According to WC, tetragonal Ca4Se5Zn in I-4m2 has a ΔH_f of -1.5 eV per atom.
At the SCAN+rVV10 level, hexagonal AlNbTi in P6_3/mmc shows a ΔH_f of -0.4 eV per atom.
According to DFT (r2SCAN), orthorhombic CsI5STaTl in Imm2 has a ΔH_f of -1.1 eV per atom.
According to OFR2, trigonal CdHg4Te8Zn3 in P3m1 has a ΔH_f of -0.3 eV per atom.
At the hybrid DFT (HSE06) level, orthorhombic Ga5N4P in Imm2 shows a ΔH_f of -0.4 eV per atom.
At the hybrid DFT (HSE06) level, ZnCo2In in P4/mmm shows a ΔH_f of 0.4 eV per atom.
At the rVV10 level, trigonal HfSe2Te2Ti in P-3m1 shows a ΔH_f of -0.9 eV per atom.
According to DFT (PBEsol), tetragonal Cd2GeS4 in I-42m has a ΔH_f of -0.5 eV per atom.
At the DFT-LDA level, orthorhombic MoTaTiW in Pmmm (remark: doubtful: it includes the strain energy of another functional's geometry) shows a ΔH_f of -0.1 eV per atom.
At the DFT (r2SCAN) level, SnGe3 in P-4m2 shows a ΔH_f of 0.0 eV per atom.
At the DFT (PBEsol) level, monoclinic AgGaO5S in C2/c shows a ΔH_f of -1.3 eV per atom.
At the N12 level, orthorhombic Mo3Rh5 in Amm2 shows a ΔH_f of -0.2 eV per atom.
At the r2SCAN+D3(BJ) level, Li2CS3 in P21/m shows a ΔH_f of -0.6 eV per atom.
At the DFT (r2SCAN) level, orthorhombic In5Sn in Cmmm shows a ΔH_f of 0.0 eV per atom.
At the hybrid DFT (HSE06) level, monoclinic Al3GaPSb3 in Cm shows a ΔH_f of -0.3 eV per atom.
According to hybrid DFT (HSE06), orthorhombic Ge6TaZr2 in C222 (remark: doubtful: it includes the strain energy of another functional's geometry) has a ΔH_f of -0.5 eV per atom.
At the PET-OMAD-S (machine-learned potential) level, monoclinic TaTiW2 in Pm shows a ΔH_f of 0.0 eV per atom.
At the LAK level, tetragonal AlGaMg6 in P4/mmm shows a ΔH_f of 0.0 eV per atom.
According to DFT (PBEsol), orthorhombic PdPtRuTi in Pmmm has a ΔH_f of -0.6 eV per atom.
According to r2SCAN+D3(BJ)-ATM, monoclinic KO2RbTl2 in Cm has a ΔH_f of -1.1 eV per atom.
At the rMS-RPBEl level, trigonal Pb2Se3Zn in P-3m1 (remark: doubtful: it includes the strain energy of another functional's geometry) shows a ΔH_f of -0.4 eV per atom.
At the PET-MAD-S 1.6 (machine-learned potential) level, trigonal GaLa3Pb2 in P-3m1 shows a ΔH_f of -0.6 eV per atom.
At the MS-B86bl level, rhombohedral Ag3AuSe2 in R-3c shows a ΔH_f of 0.0 eV per atom. Experiment gives Ag3AuSe2 (I4132) a formation enthalpy of -77 kJ/mol (at 298 K, by galvanic cell measurements).
According to rMS-RPBEl, ZnPdP in F-43m has a ΔH_f of -0.2 eV per atom.
According to MACE-MPA-0 (machine-learned potential), tetragonal Be4Se2Te3Zn in I-4m2 has a ΔH_f of -0.5 eV per atom.
At the DFT (PBEsol) level, ZnSbInS4 in Imma shows a ΔH_f of -0.5 eV per atom.
According to MACE-MPA-0+D3(BJ) (machine-learned potential), monoclinic BrClH2O2PbSr in Cm has a ΔH_f of -1.8 eV per atom.
At the AM05 level, monoclinic Br5ClSn2Sr in Cm (remark: doubtful: it includes the strain energy of another functional's geometry) shows a ΔH_f of -1.3 eV per atom.
According to DFT (r2SCAN), Mg2Zn3O5 in Cm has a ΔH_f of -2.1 eV per atom.
According to MS2, hexagonal BrHOSr in P6_3mc (remark: doubtful: it includes the strain energy of another functional's geometry) has a ΔH_f of -2.1 eV per atom.
At the DFT-LDA level, tetragonal Al2PtV in P4/mmm shows a ΔH_f of -0.6 eV per atom.
According to DFT-LDA, monoclinic Bi2Sn2Te5 in Cm (remark: doubtful: it includes the strain energy of another functional's geometry) has a ΔH_f of -0.2 eV per atom.